First-principles data

With HSE06+BSE, we obtain for BrHgI in Cmc21 a binding energy of the lowest direct exciton of 0.698 eV, an energy of the lowest bright exciton of 2.824 eV, an onset of strong absorption (10 per μm) of 2.731 eV, a reflectance at 589 nm of 15.69 % and a refractive index at 589 nm of 2.312.
Calculations on CuSb3Ta2 in P-4m2 with optB88-vdW yield a density of states within about 0.2 eV of the Fermi level of 0.539 states/eV per atom, a shear modulus (Hill average) of 70.69 GPa, a Young's modulus (Hill average) of 178.4 GPa, an elastic constant C11 of 184.5 GPa, an elastic constant C12 of 99.12 GPa and an elastic constant C13 of 81.59 GPa.
With PBEsol, we obtain for Al2InMn in I4/mmm a density of 5.942 g/cm³, a mean distance to the nearest neighbour of 2.759 Å, a lattice constant a of 3.901 Å, a lattice constant c of 8.214 Å and a mean distance from the In site to its 12 nearest neighbours of 2.808 Å.
Calculations on Al4AsGa2P5 in P3m1 with PBEsol yield a hole mass (harmonic mean over directions) of 0.343 m_e.
With PBEsol+DMFT, we obtain for Ru9ScY2 in R-3m a largest lasting moment of a d shell in the paramagnet of 0.294 μB, a largest instantaneous moment of a d shell of 1.593 μB and a mass enhancement of the quasiparticles of 1.285.
With r2SCAN, we obtain for F6IrK2 in P-3m1 a volume of 14.6 Å³ per atom. In experiments on it, the volume is 15.00 Å³/atom (diffraction).
Calculations on RuV7 in Im-3m with HSE06 yield an energy of formation of -0.22 eV per atom.
With r2SCAN, we obtain for As2MoNi9 in P4/mmm (same cell size and shape as MoNi9Sb2) a mean distance to the nearest neighbour of 2.565 Å and a mean distance from the As site to its 12 nearest neighbours of 2.603 Å.
With r2SCAN+D3(BJ), we obtain for C10H8Br2Cl2N2Pt in P-1 (at a pressure of 1 GPa) a longest distance from C to its first shell of neighbours of 1.385 Å and a change in volume of -5.886 %.
Calculations on At2Cl2Cs2Sn in I4/mmm with r2SCAN yield a hole mass (harmonic mean over directions) of 0.332 m_e.
With optB88-vdW, we obtain for Pb2Rh3S2 in R-3m a volume of 19.9 Å³ per atom.
Calculations on ScRuAl5 in P4/mmm with vdW-DF2 yield a volume of 18.2 Å³ per atom.